trigonal ordered MoVS0.5Te3.5 (space group No. 156) / v2-sregTM / N(E) within ~0.4 eV of E_F: 0.390 states/eV per atom / spin polarization near E_F: 5.14 % / maximum site-projected spin moment: 1.060 μB
beta-CuCNS (space group No. 160), -1.6% uniaxial strain along [11-20] / MACE-MPA-0 (machine-learned potential) / strain energy: 0.393 meV atom⁻¹ / σ (uniaxial, tension positive): -0.463 GPa
SnBr2 (space group P-3m1), on the lattice of GeBr2 / HSE06 / calculated E_g^dir: 2.531 eV [experiment: unstrained SnBr2 (Pnma): band gap 3.4 eV (powder, 300 K, diffuse reflectance)]
orthorhombic PbZn2SnSe4 (space group No. 47) / PBEsol / enthalpy of formation: -0.3 eV/atom
rhombohedral Ti2GeN (space group No. 166) / HSE06 / enthalpy of formation: -1.2 eV/atom
YSbCu2Te4 (space group P2/m) / r2SCAN / ρ_calc: 6.147 g/cm^3 / ⟨d_NN⟩: 2.720 Å / cell parameter a: 7.042 Å / lattice constant b: 4.368 Å / unit-cell edge length c: 7.469 Å / angle between the a and c axes of the conventional cell: 94.22 degrees
monoclinic InTaP2O8 (space group No. 12) / HSE06 / calculated band gap: 3.8 eV
orthorhombic ordered Hf0.75Ti0.25O2 (space group No. 47), at 3 GPa / r2SCAN / longest center-to-vertex distance in the Ti coordination polyhedron: 2.128 Å / dilatation ΔV/V: -1.061 %
γ-titanium aluminide / LDA / cell volume per atom: 15 Å3/atom
orthorhombic ordered SnS0.5Te0.5 (space group No. 38) / rev-vdW-DF2 / enthalpy of formation: -0.4 eV/atom
tetragonal ordered Cd0.25Hg0.5Zn0.25Te (space group No. 82), +1.6% biaxial strain in the (001) plane, other dimensions held / SevenNet-l3i5 (machine-learned potential) / strain energy: 4.115 meV atom⁻¹ / average in-plane stress (σ_xx + σ_yy)/2 (tensile > 0): 1.145 GPa
tetragonal HgAl2Po4 (space group No. 82), +3% biaxial strain in the (001) plane / r2SCAN / strain energy: 5.706 meV atom⁻¹ / average in-plane stress (σ_xx + σ_yy)/2 (tensile > 0): 0.832 GPa
orthorhombic Nb2WVS8 (space group No. 65) / r²SCAN+rVV10 / cell volume per atom: 19 Å3/atom
thiourea (CH4N2S) phase VI (space group Pnma), at 1.5 GPa / HSE06+D3 (remark: doubtful: the result may have an error that comes from the set-up or the analysis) / m_e*: 1.67 mₑ
trigonal C6H10O3 (space group No. 145), at 2 GPa / HSE06+D3(BJ) / calculated band gap: 6.3 eV
NaAlSiS4 (space group I-4), on the lattice of AgAlSiS4 / HSE06 / ⟨d_NN⟩: 2.209 Å / average of the 4 shortest interatomic distances from the Na site: 2.628 Å
rhombohedral Ag3In4 (space group No. 166) / PET-OMAD-S (machine-learned potential) / stiffness matrix element C44: 9.53 GPa / Poisson's ratio (Hill): 0.429 / speed of sound (longitudinal, polycrystalline): 2.879 km s⁻¹ / transverse sound velocity v_t of the polycrystalline aggregate: 1.014 km s⁻¹ / Debye temperature Θ_D from the average sound velocity: 124.4 K
Ag2BiAsSe4 (space group Imma) / LDA (remark: doubtful: it includes the strain energy of another functional's geometry) / enthalpy of formation: -0.1 eV/atom
InPSTe2 (space group Imm2), at 0.5 GPa / r2SCAN / cell volume per atom: 27 Å3/atom
orthorhombic CN2OSe2 (space group No. 19) / r²SCAN+D3(BJ) / absorption edge at α = 10 μm⁻¹: 1.883 eV / reflectance (589 nm): 31.22 % / refractive index n (λ = 589 nm): 3.046 / optical constant k at λ = 589 nm: 1.160 / refractive index n (λ = 193 nm): 1.492 / optical constant k at λ = 193 nm: 0.631
RuCrP2 (space group Pmc21) / vdW-DF-C09 / N(E) within ~0.2 eV of E_F: 0.757 states/eV per atom
monoclinic Fe3MnNi8 (space group No. 12) / MEAM (force field) (remark: without LO-TO splitting) / highest-frequency Γ mode without LO–TO splitting: 297 cm-1
orthorhombic Cl (chlorine) (space group No. 64), at 6 GPa / QSGW / calculated E_g^dir: 6.098 eV
tetragonal SrCa4Mg (space group No. 123) / MACE-MPA-0 (machine-learned potential) / cell volume per atom: 41 Å3/atom
tetragonal Fe2TlS2 (space group No. 139) / PBEsol+DMFT / maximum dynamically screened moment of a d shell in the paramagnetic state: 0.218 μB / largest instantaneous d-shell moment m_inst: 1.817 μB / quasiparticle mass enhancement factor m*/m_b: 1.352
cubic Fe6GeO8 (space group No. 225), at 6 GPa / PBEsol / cell volume per atom: 11 Å3/atom
monoclinic SiBr4 (silicon tetrabromide) (space group No. 15), at 8 GPa / HSE06+D3 / cell parameter a: 11.04 Å / lattice constant b: 4.963 Å / unit-cell edge length c: 9.863 Å / ρ_calc: 4.784 g/cm^3 / ⟨d_NN⟩: 2.161 Å / average of the 4 shortest interatomic distances from the Si site: 2.161 Å [experiment: SiBr4 (phase not stated) at ambient pressure: density 3.292 g/cm³ (194 K, solid)]
tetragonal Pt5SnSb (space group No. 123), at 6 GPa / SevenNet-l3i5 (machine-learned potential) / cell volume per atom: 18 Å3/atom
trigonal BaPb2Te3 (space group No. 164), +0.5% biaxial strain in the (0001) plane / evGW0@PBEsol / absorption edge at α = 10 μm⁻¹: 2.276 eV / reflectance (589 nm): 40.82 % / refractive index n (λ = 589 nm): 4.535 / optical constant k at λ = 589 nm: 0.127 / refractive index n (λ = 193 nm): 0.980 / optical constant k at λ = 193 nm: 1.166
15R-silicon carbide, -0.8% uniaxial strain along [1-100] / mBJ / m_e*: 0.39 mₑ [experiment: unstrained SiC (15R, R3m): electron mass 1 m_e]
monoclinic ZrPt2Se6 (space group No. 12), +2.4% biaxial strain in the (001) plane / HSE06+D3 / cell volume per atom: 23 Å3/atom
cubic Cs2NaNF6 (space group No. 225), at 9 GPa / rev-vdW-DF2 / cell volume per atom: 14 Å3/atom